DFT results

| Formula | Symmetry | Case | experiment | Functional | Result |
|---|---|---|---|---|---|
| LaInSe2 | R-3m, #166 | lattice parameters set to YInSe2 values | - | HSE06 | calculated minimum direct band gap 1.171 eV |
| Nb2VAu9 | P-3m1, #164 | - | - | r²SCAN+D3(BJ)-ATM | calculated energy gap 0.00 eV |
| LaRu2GeSi | I4mm, #107 | - | - | r²SCAN | phonon resistivity ρph perpendicular to c at T = 300 K 27.76 micro-ohm cm; 300 K lattice-scattering resistivity along c 10.78 micro-ohm cm; electron-phonon coupling constant λ 0.251; electron mean free path (EMFP) at 300 K 9.746 nm |
| Si7Ge5P16 | P1, #1 | - | - | r²SCAN | mean Ge–neighbor distance (4 nearest neighbors) 2.335 Å |
| TaSn3S5TeSe2 | Pm, #6 | - | - | rVV10 | average DOS within approximately ±0.4 eV of the Fermi level 0.283 states/eV per atom; GH 15.20 GPa; E_Hill 39.18 GPa; maximum zone-centre phonon frequency ω_max of the modelled cell 341.7 1/cm; enthalpy of mixing ΔH_mix from the Pm end members TaSn3S5Se3 and TaSn3S5Te3 4.231 meV/atom; Poisson's ratio νH in the Hill approximation 0.289 |
| La2AuCu | Fm-3m, #225 | - | - | PBEsol | formation energy -0.40 eV atom⁻¹ |
| WTaC2 | Pmm2, #25 | - | - | PBEsol | formation energy -0.24 eV atom⁻¹ |
| CdTiN2 | R-3m, #166 | - | - | PBEsol | electron effective mass 1.19 mₑ |
| Mg2Zn3Se5 | I4/mmm, #139 | - | - | PBEsol | bulk modulus B 74 GPa |
| SrSiN2 | I-42d, #122 | - | SrSiN2 (P21/c): band gap = 4.2 eV (powder, diffuse reflectance) | GLLB-SC | calculated energy gap 6.07 eV |
| Rh3Pt | I4/mmm | - | - | r²SCAN | mean atomic volume 14.1 Å³/atom |
| Hg3ZnS3Se | Pm, #6 | - | - | HSE06 | mass density 6.954 g/cm³; average nearest-neighbor distance 2.478 Å; lattice constant a 6.768 Å; lattice parameter b 4.121 Å; c-axis length 7.212 Å; angle between the a and c axes of the conventional cell 90.34 ° |